1. W3Mo2 [C2/m]: DFT (PBEsol) density of states within about 0.2 eV of the Fermi level 0.524 states/eV per atom
2. titanium tin sulfide (TiSn<sub>2</sub>S<sub>6</sub>) [P-3m1, No. 164], -1.6% (0001) biaxial strain: PBE+D3(BJ) strain normal to the (0001) plane 1.066 %
3. Co-Ni compound CoNi [Fd-3m, No. 227]: DFT-LDA (remark: doubtful: it includes the strain energy of another functional's geometry) formation energy 0.02 eV/atom
4. magnesium cadmium oxide (Mg<sub>3</sub>CdO<sub>4</sub>) [Pm-3m, No. 221], (001) in-plane biaxial strain of +2%, no out-of-plane cell relaxation: HSE06@PBE calculated band gap 2.44 eV
5. TiSi [Cmmm], started as Amm2: SCAN (remark: doubtful: it includes the strain energy of another functional's geometry) energy relative to the Pnma structure 260.4 meV/atom
6. NaSr2SiI [P4mm]: DFT (PBEsol) lattice constant a 6.079 Å, lattice constant c 5.683 Å, density 2.793 g/cm³, mean distance to the nearest neighbour 3.018 Å, shortest distance from Sr to its first shell of neighbours 3.060 Å, longest distance from Sr to its first shell of neighbours 3.419 Å
7. indium gallium aluminum phosphide (In<sub>2</sub>GaAl<sub>2</sub>P<sub>5</sub>) [Cm, No. 8]: HSE06@PBE calculated band gap 2.24 eV
8. scandium gallium aluminum oxide (Sc<sub>2</sub>GaAlO<sub>6</sub>) [R3, No. 146], +3% (0001) biaxial strain: MACE-MPA-0 (machine-learned potential) energy relative to the unstrained cell 22.14 meV/atom, mean in-plane stress, positive in tension 10.84 GPa
9. CuZnSn2O6 [R3], at 16 GPa: HSE06 hybrid DFT calculated band gap 0.00 eV
10. GeO<sub>8</sub>Si<sub>2</sub>Sn [Immm, No. 71]: rigid-ion Morse (force field) (remark: without LO-TO splitting) highest zone-center phonon frequency 1022 cm-1
11. nickel hafnium oxide (Ni<sub>2</sub>HfO<sub>4</sub>) [P2<sub>1</sub>, No. 4]: PBE+U lattice constant a 6.131 Å, lattice constant b 8.724 Å, lattice constant c 6.149 Å, β of the conventional cell 90.30 °
12. cesium lead tin iodide (Cs<sub>2</sub>PbSnI<sub>6</sub>) [Pmc2<sub>1</sub>, No. 26], +1.5% (001) biaxial strain: PET-OMAD-S+D3(BJ) (machine-learned potential) energy relative to the unstrained cell 1.227 meV/atom, mean in-plane stress, positive in tension 0.329 GPa
13. GaScO3 [R3m]: RPBE mean electron effective mass 0.28 m_e
14. cobalt palladium boride (Co<sub>3</sub>PdB<sub>2</sub>) [Fmm2, No. 42]: DFT (PBEsol) net magnetic moment 0.46 μB/atom
15. BrClCs<sub>2</sub> [C2/m, No. 12], -0.8% (001) biaxial strain: DFT (PBE) mean electron effective mass 0.40 m_e
16. Sc2AlN3 [I-4m2]: DFT (PBE) formation energy -1.48 eV/atom
17. iron silicide (Fe<sub>3</sub>Si) [Pm-3m, No. 221]: DFT (PBEsol) volume 11.1 Å³/atom; vs experimental value: Fe3Si (Fm-3m): volume = 11.24 Å³/atom (diffraction)
18. L10 RhTi, +2.4% (001) biaxial strain: SevenNet-0 (machine-learned potential) energy relative to the unstrained cell 1.945 meV/atom, mean in-plane stress, positive in tension 0.846 GPa
19. Si3CGe2 [I-4m2]: r2SCAN+rVV10 formation energy 0.28 eV/atom
20. Ge<sub>2</sub>Sc<sub>2</sub>Te<sub>5</sub> [P-3m1, No. 164]: DFT-LDA volume 27.1 Å³/atom
21. aluminum gallium nitride (Al<sub>3</sub>GaN<sub>4</sub>) [Pm-3m, No. 221], 16 GPa: DFT (PBEsol) calculated smallest direct gap 2.427 eV; vs experimental value: Al0.75Ga0.25N (alloy, wurtzite, P63mc): band gap = 5.25 eV (film, 300 K, deep-UV photoluminescence)
22. rutile O<sub>2</sub>W [P4<sub>2</sub>/mnm, No. 136]: DFT-LDA bulk modulus 336 GPa
23. Y2ScAlO6 [P-6m2], at 6 GPa: PET-OMAD-S (machine-learned potential) volume 12.1 Å³/atom
24. ScGaAl2N4 [P-42m], at 10 GPa: DFT (PBE) calculated smallest direct gap 3.530 eV
25. Cd<sub>3</sub>HgSTe<sub>3</sub> [Pm, No. 6], +1% (100) biaxial strain: r2SCAN meta-GGA energy relative to the unstrained cell 1.372 meV/atom, mean in-plane stress, positive in tension 0.713 GPa
26. Sr2ZrTiO6 [P4/mmm]: rigid-ion Morse (force field) volume 13.3 Å³/atom
27. trigonal Bi<sub>2</sub>Mg<sub>3</sub>: PET-OMat-S (machine-learned potential) lowest optical phonon at the zone centre (negative if imaginary) 51.27 cm⁻¹
28. Al-Cu compound Al<sub>2</sub>Cu [C2/m, No. 12]: DFT (PBEsol) density of states within about 0.2 eV of the Fermi level 0.276 states/eV per atom
29. vacancy-ordered double perovskite Br<sub>6</sub>Rb<sub>2</sub>Sn, with the lattice vectors of K<sub>2</sub>SnBr<sub>6</sub>: PET-OMat-S+D3(BJ) (machine-learned potential) longitudinal speed of sound in a polycrystal 2.507 km/s, transverse speed of sound in a polycrystal 1.338 km/s, elastic Debye temperature 139.1 K
30. Sc2SeTe2 [P-6m2]: DFT (PBE) (remark: doubtful) density of states within about 0.2 eV of the Fermi level 0.060 states/eV per atom
31. GeSi<sub>3</sub>TaTi<sub>3</sub> [Pmm2, No. 25]: MACE-MPA-0 (machine-learned potential) (remark: without LO-TO splitting) highest zone-center phonon frequency 369 cm-1
32. MgCdGe2P4 [I-4]: RPBE hole mass (harmonic mean over directions) 0.237 m_e